Computed values

PBE gives HfPtSi in F-43m a static dielectric constant of 19.4.
PET-OMat-S+D3(BJ) (machine-learned potential) gives ordered In0.5Ga0.5Se in No. 186 an elastic constant C44 of 8.81 GPa and a Poisson's ratio (Hill average) of 0.276.
r2SCAN predicts that Al3AgLa in No. 107 has a density of states within about 0.2 eV of the Fermi level of 0.256 states/eV per atom.
WC gives RuPbO3 in No. 160 (remark: not the ground state) a density of states within about 0.2 eV of the Fermi level of 0.575 states/eV per atom, a spin polarisation near the Fermi level of -5.15 % and a largest spin moment on one atom of 0.974 μB.
r2SCAN predicts that ordered Hf0.25Zr0.75N in No. 12 (+2.4% axial strain along [100] at fixed cross-section) has a density of states within about 0.4 eV of the Fermi level of 0.316 states/eV per atom.
PBE+SOC gives SnCuAg2 in No. 25 a calculated band gap of 0.00 eV.
PBE+U predicts that Rh2Eu2HoGe3 in No. 63 has a volume of 22.4 Å³/atom.
PBE gives Sn8S2Se3Te3 in No. 25 a formation energy of -0.34 eV/atom.
PBEsol gives a free-standing 2D crystal of PtZrS4 (-2% in-plane uniaxial strain perpendicular to the shortest lattice vector) an ionization potential of 5.78 eV.
When unstrained Ag2O (Pn-3m) is measured, the highest zone-centre phonon is 540 cm⁻¹ (powder, 300 K, far-infrared absorption). PBE predicts that cuprite-type Ag2O (under +3.6% shear between [001] and [110]) (remark: without LO-TO splitting) has a highest zone-center phonon of 518 cm-1.
r2SCAN predicts that PdCo3Na2O6 in No. 12 has a magnetic moment of 0.25 μB/atom.
PW91 predicts that HfBe12 in No. 139 has a density of states within about 0.4 eV of the Fermi level of 0.193 states/eV per atom.
PBEsol gives LiC in No. 71 (biaxially strained by -1.2% in the (001) plane) a lowest optical phonon at the zone centre (negative if imaginary) of 283.7 cm⁻¹, a mean electronic relative permittivity of 3.460 and a long-wavelength refractive index (mean over directions) of 1.860.
r²SCAN+D3(BJ) gives InGa7Se7S in P3m1 (+1.5% shear strain between [1-100] and [0001]) a mean distance to the nearest neighbour of 2.457 Å, a shortest distance from S to its first shell of neighbours of 2.385 Å and a longest distance from S to its first shell of neighbours of 2.385 Å.
LDA predicts that In3Lu in No. 221 (-3.6% biaxial strain parallel to (001), zero out-of-plane strain) has a density of states within about 0.2 eV of the Fermi level of 0.423 states/eV per atom.
SevenNet-0 (machine-learned potential) predicts that In3TlN4 in No. 156 (remark: without LO-TO splitting) has a highest zone-center phonon of 528 cm-1.
PBE predicts that NiCo2RuSi4 in No. 166 (ε_[11-20] = -3.6%, uniaxial) has a calculated band gap of 0.00 eV.
PBEsol gives WMo3 in P4/mmm a lattice constant a of 4.436 Å, a lattice constant c of 3.134 Å, a density of 12.70 g/cm³ and a mean distance to the nearest neighbour of 2.716 Å.
PBEsol predicts that Nb6W in No. 69 (keeping the WMo6 lattice) has a mean distance to the nearest neighbour of 2.698 Å and a mean distance from the Nb site to its 8 nearest neighbours of 2.718 Å.
SevenNet-0 (machine-learned potential) predicts that TaSSe in No. 164 (P-3m1 ordered phase, 25% dissimilar pairs) (remark: doubtful: it includes the strain energy of another functional's geometry) has a formation energy of -0.91 eV/atom.
Experiment gives unstrained SiC (cubic, F-43m) a smallest direct gap of 6.0 eV (300 K). PBE+D3(BJ) predicts that 3C-SiC in F-43m (-0.5% uniaxial strain along [001]) has a calculated smallest direct gap of 4.538 eV.
PBE gives SnSi2Ge3 in I-4m2 (+3% biaxial strain in the (001) plane) a lowest optical phonon at the zone centre (negative if imaginary) of 63.91 cm⁻¹.
LDA gives MoP in No. 194 a density of states within about 0.2 eV of the Fermi level of 0.417 states/eV per atom.
HSE06 gives Sn2ScKO6 in No. 123 a calculated smallest direct gap of 3.473 eV.
PBE+U gives Cr3LiNaO7 in No. 6 a lattice constant a of 8.343 Å, a lattice constant b of 3.870 Å, a lattice constant c of 8.991 Å and a β of the conventional cell of 102.1 °.
Experimentally, Si3N4 (P63/m) has an electronic permittivity of 4. PBEsol gives willemite-II Si3N4 a mean electronic relative permittivity of 4.722.
PET-OMat-S (machine-learned potential) gives ZrNa4CO6 in No. 5 (biaxially strained by -1.5% in the (010) plane) a volume of 14.5 Å³/atom.
As measured, Fe2TeO6 (P42/mnm) has an ordered moment of 4.35 μB (for Fe, 3 K, neutron powder diffraction). PBE+U gives Fe2TeO6 in No. 136 a largest spin moment on one atom of 4.300 μB.
SevenNet-0+D3(BJ) (machine-learned potential) predicts that Mg2GeHfO6 in No. 146 has a bulk modulus of 153 GPa.
LDA gives Zn5CdO6 in No. 8 (biaxially strained by +1.2% in the (100) plane) (remark: doubtful) an energy relative to the unstrained cell of 2.215 meV/atom.
PBEsol gives Sb3InO4Se2 in No. 38 (P = 16 GPa) a lattice constant a of 5.069 Å, a lattice constant b of 5.070 Å, a lattice constant c of 11.20 Å, a density of 8.101 g/cm³, a mean distance to the nearest neighbour of 2.290 Å and a shortest distance from O to its first shell of neighbours of 2.116 Å.
PBEsol gives In3P2Sb in No. 21 a formation energy of -0.12 eV/atom.